First-principles data

Hf3Ni2Al (space group Fd-3m, no. 227) | PBE | largest local spin magnetic moment μ_spin 0.000 μ_B
Cr7Cd2Sn6 (space group P2/m) | PBE | largest local spin magnetic moment μ_spin 3.090 μ_B
Ca3Ir2CrO9 (space group Cmcm, no. 63) | PBE+U | largest local spin magnetic moment μ_spin 2.860 μ_B
MnPt2Pd9 (space group P-3m1, no. 164) | r2SCAN | largest local spin magnetic moment μ_spin 4.189 μ_B
Sr2Cu2VF12 (space group P-1, no. 2) | PBE+U | largest local spin magnetic moment μ_spin 0.990 μ_B
NaYMn2O6 (space group Pmn21) | PBE+U | largest local spin magnetic moment μ_spin 3.160 μ_B
CoSnAs6O18 (space group P1) | PBE+U | largest local spin magnetic moment μ_spin 2.750 μ_B
Li2MnN2 (space group P-3m1, no. 164), -1.5% [1-100] uniaxial strain | LAK | largest local spin magnetic moment μ_spin 3.075 μ_B | total energy per atom referenced to zero strain 2.071 meV per atom | uniaxial stress (tension positive) -5.006 GPa
KCoO2 (space group I-42d, no. 122) | PBE | largest local spin magnetic moment μ_spin 2.178 μ_B
Sr2MnO4 (space group I4/mmm, no. 139), +2% [110] uniaxial strain | LAK | largest local spin magnetic moment μ_spin 2.780 μ_B [experiment: unstrained Sr2MnO4 (K2NiF4 type, I4/mmm): ordered moment 2.42 μB (for Mn, along c, neutron diffraction)]
Li2CrF6 (space group P42/mnm, no. 136), +0.5% [001] uniaxial strain | vdW-DF-C09 | largest local spin magnetic moment μ_spin 1.836 μ_B
CrNbF6 (space group I4/mmm), +1.5% biaxial strain in the (001) plane | r2SCAN | largest local spin magnetic moment μ_spin 3.736 μ_B | total energy per atom referenced to zero strain 5.049 meV per atom | mean in-plane normal stress in the tension-positive convention 3.518 GPa
BiCoO2S (space group Pmm2, no. 25), pressure: 1.5 GPa | rev-vdW-DF2 | largest local spin magnetic moment μ_spin 1.716 μ_B
CrNbO4 (space group Cmcm, no. 63), lattice parameters set to CrVO4 values | PBEsol | largest local spin magnetic moment μ_spin 2.720 μ_B
Sc2Co3Ga10 (space group P4/mbm, no. 127) | PBE | largest local spin magnetic moment μ_spin 0.000 μ_B
VAgIn2P7 (space group P21/m) | PBE | largest local spin magnetic moment μ_spin 2.270 μ_B
Li2CoMn3O8 (space group R3m, no. 160) | PBEsol | largest local spin magnetic moment μ_spin 2.670 μ_B
Cs4CaCo3F12 (space group P1, no. 1) | PBE+U | largest local spin magnetic moment μ_spin 2.790 μ_B
delafossite CuCrO2 | WC (remark: not the ground state) | largest local spin magnetic moment μ_spin 2.701 μ_B [experiment: ordered moment 2.8 μB (single crystal, for Cr, 5 K, neutron diffraction)]
FeGaO2Cl2, 2D slab | PBE+U | largest local spin magnetic moment μ_spin 4.117 μ_B
Li4Co3OF8 (space group Cm, no. 8), biaxial ε_∥ = -2%, (100) plane | PBEsol | largest local spin magnetic moment μ_spin 2.534 μ_B | total energy per atom referenced to zero strain 4.109 meV per atom | mean in-plane normal stress in the tension-positive convention -3.605 GPa
Cu2V2O6Te (space group C2/m, no. 12) | r2SCAN | largest local spin magnetic moment μ_spin 1.930 μ_B
La2CoGaO6 (space group R-3, no. 148) | r2SCAN | largest local spin magnetic moment μ_spin 0.000 μ_B
GdAuGe3 (space group Cmmm, no. 65) | PBE+U | largest local spin magnetic moment μ_spin 6.920 μ_B